When Cu<sub>6</sub>SiGe in Pmm2 (uniaxial strain ε = -2% along [100]) is calculated with r²SCAN, the cell volume per atom is 12.0 Å³/atom. When La4Ti3O12 in R-3 (+0.8% biaxial strain in the (0001) plane) is calculated with r²SCAN, the cell volume per atom is 12.5 Å³/atom. As measured, unstrained La4Ti3O12 (R-3) has a volume of 12.33 Å³/atom (diffraction). When AsAlNSb in P3m1 is calculated with GGA-PBEsol (remark: doubtful), the n at 589 nm is 2.956. We ran r²SCAN+rVV10 on CoAu<sub>5</sub> in P4/mmm ((001)-plane biaxial strain: +1.5%) (remark: doubtful: the run may have ended in a false, metastable or unconverged electronic or spin state) and found that its net spin moment is 0.33 Bohr magnetons per atom. When BiTiF<sub>6</sub> in R-3 is calculated with PET-OMat-S (machine-learned potential) (remark: doubtful: it relaxed to a cell whose proportions differ from the given one's by over 8%), the cell volume per atom is 18.2 Å³/atom. We ran r²SCAN on TaNb<sub>5</sub>Mo<sub>6</sub> in Immm ((100)-plane biaxial strain: -3%) and found that its d<sub>max</sub> from Ta to its first coordination shell is 2.828 Å and its ε<sub>zz</sub> (z normal to the (100) plane) is 3.469 %. When C<sub>8</sub>H<sub>10</sub> in P2<sub>1</sub>/c (2 GPa) is calculated with rVV10, the m<sub>e</sub>* is 1.83 m₀. We ran HSE on YRhH6 in R-3m (-2% uniaxial strain along [0001]) and found that its calculated lowest direct band-gap energy E<sub>dir</sub> is 3.048 eV, its energy difference ΔE with respect to the unstrained lattice is 1.333 meV per atom and its uniaxial stress (tension positive) is -2.390 GPa.